formula	symmetry	case	theory	remark	result	lab value
Ni3Zn4	P63/m	Al substituting for Zn (next to 9 Ni and 3 Zn), 1 in 16	r2SCAN meta-GGA	-	ΔE_sub -0.94 eV	-
ZnBF5	C2/c, no. 15	gold-for-zinc substitution, 1 in 4	GGA-PBEsol	-	ΔE_sub 4.92 eV	-
wilkmanite (Ni3Se4)	-	(001) face, 5.3 Å film	r2SCAN meta-GGA	-	electronic density of states near the Fermi level (within about 0.2 eV) 0.754 states/eV per atom	-
AgCuZn2	R-3m	(11-20) surface, 5.5 Å film	GGA-PBEsol	-	average distance from each atom to its closest neighbor 2.499 Å; height difference between the highest and lowest nuclei in the film 4.291 Å; shortest interatomic contact 2.420 Å	-
SrTe	P63/mmc	(10-10) surface, 4.0 Å film	PBEsol+D3(BJ)	-	surface formation energy 0.73 J/m2	-
intermetallic Hf3Al2	-	film, in (100) orientation,, about 11 Å thick	BEEF-vdW	-	computed Eg 0.00 eV	-
Li2MnTeO6	C2, no. 5	neutral tellurium antisite on the lithium site (6-fold site), 30-atom cell, from the pure elements	r2SCAN meta-GGA	-	formation energy E_f 6.61 eV	-
intermetallic Zr3Au2Zn4	-	film, in (001) orientation,, about 14 Å thick ({10-11} on the underlying hexagonal axes), with Mg for the outermost Zn	r2SCAN meta-GGA	-	electronic density of states near the Fermi level (within about 0.2 eV) 0.545 states/eV per atom	-
PbSn4S5 (lead tin sulfide)	I4, no. 79	-	r2SCAN meta-GGA	-	CBM effective mass 0.21 m_e	-
KZnP (potassium zinc phosphide)	P63/mmc, no. 194	(11-20) face, 4.0 Å film	HISS	-	computed Eg 2.13 eV	-
HfTi2Al4	I4/mmm	(101) surface, 12.4 Å film	SOGGA	-	electronic density of states near the Fermi level (within about 0.2 eV) 0.908 states/eV per atom	-
CdSn2Te3	I4/mmm	(100) surface, 8.8 Å film	OFR2	-	computed lowest direct bandgap 0.390 eV	-
Sn4Ge3 (tin germanide)	P1, no. 1	neutral interstitial lithium, 28-atom cell	HSE06 hybrid DFT	-	electronic density of states near the Fermi level (within about 0.4 eV) 0.114 states/eV per atom	-
MgY3N	Pm-3m	neutral Mg-on-Y antisite, 40-atom cell, from the pure elements	GGA-PBEsol	-	formation energy E_f 0.95 eV	-
FeCoNi3Pt3	C2/m	-	HISS	-	electronic density of states near the Fermi level (within about 0.4 eV) 0.220 states/eV per atom; near-EF spin polarization -14.71 %; largest single-site spin moment (m_max) 3.650 μB	-
Fe3Ge (iron germanide)	Pm-3m, no. 221	-	DFT-LDA	-	electronic density of states near the Fermi level (within about 0.4 eV) 0.920 states/eV per atom; near-EF spin polarization -53.18 %; largest single-site spin moment (m_max) 2.220 μB	ordered moment 2.2 μB (for Fe, magnetization and Mossbauer spectroscopy)
intermetallic Ta2Co	I4/mcm, no. 140	iron-for-cobalt substitution, 1 in 8	GGA-PBEsol	-	ΔE_sub 0.34 eV	-
intermetallic Mg3ZrIr4	P4/mmm, no. 123	neutral magnesium vacancy defect (site 3 of 3), 32-atom cell, from the pure elements	r2SCAN+SOC	doubtful: it includes the strain energy of another functional's geometry	formation energy E_f 3.55 eV	-
MnPtPd2	P4/mmm	neutral Pt vacancy, 32-atom cell, from the pure elements	GGA-PBEsol	-	formation energy E_f 2.01 eV	-
SrPt3Si2	P63/mmc	Co substituting for Pt (7-fold site), 1 in 18	r2SCAN meta-GGA	doubtful	electronic density of states near the Fermi level (within about 0.4 eV) 0.422 states/eV per atom	-
AlSb (aluminum antimonide)	F-43m, no. 216	-	HSE06 hybrid DFT	-	computed maximum bandgap in the neighbourhood of the Fermi energy 1.847 eV; computed HOMO-LUMO gap 1.847 eV	band gap 1.6 eV (300 K)
SrInGaO4 (strontium indium gallium oxide)	Imma, no. 74	-	GGA-PBEsol	-	polycrystalline longitudinal sound velocity 5.458 km/s; polycrystalline transverse sound velocity 2.302 km/s; Debye temperature (elastic) 323.6 K	-
GeSi7	C2/m, no. 12	-	HSE06 hybrid DFT	-	computed maximum bandgap in the neighbourhood of the Fermi energy 0.853 eV; computed HOMO-LUMO gap 0.853 eV	-
intermetallic Co4Pt3Pd2Ni	P4/mmm, no. 123	-	r2SCAN meta-GGA	-	formation enthalpy -0.07 eV/atom	-
Co2Ge3O8(100) surface	C2/m, no. 12	4.8 Å film	PET-OMat-S (machine-learned potential)	-	surface formation energy 0.49 J/m2	-
Sn4SO7	R3, no. 146	-	SevenNet-0 (machine-learned potential)	-	cell volume per atom 12.5 Å³/atom	-
Li2ZnGeO4	Pmn21, no. 31	neutral lithium vacancy defect, 32-atom cell	r2SCAN meta-GGA	-	computed maximum bandgap in the neighbourhood of the Fermi energy 3.633 eV; computed HOMO-LUMO gap 0.000 eV	-
intermetallic LaScNi2Sn2	C2/m, no. 12	neutral interstitial carbon, 24-atom cell, from the pure elements	HSE06 hybrid DFT	doubtful: it includes the strain energy of another functional's geometry	formation energy E_f 1.93 eV	-
ZrNbCu2Si4 (zirconium niobium copper silicide)	P4mm, no. 99	neutral silicon antisite on the copper site, 32-atom cell, from the pure elements	r2SCAN meta-GGA	-	formation energy E_f 1.20 eV	-
Sr3CoC3P2N	Pm, no. 6	-	r2SCAN+rVV10	doubtful	directional harmonic mean hole mass ⟨1/mh*⟩⁻¹ 0.721 m_e	-
RuGeSi	P4/nmm	(001) surface, 5.4 Å film	r2SCAN meta-GGA	-	surface formation energy 1.20 J/m2	-
W2MoCrN4	P-6m2	(11-20) surface, 7.0 Å film	HSEsol	-	electronic density of states near the Fermi level (within about 0.2 eV) 0.264 states/eV per atom	-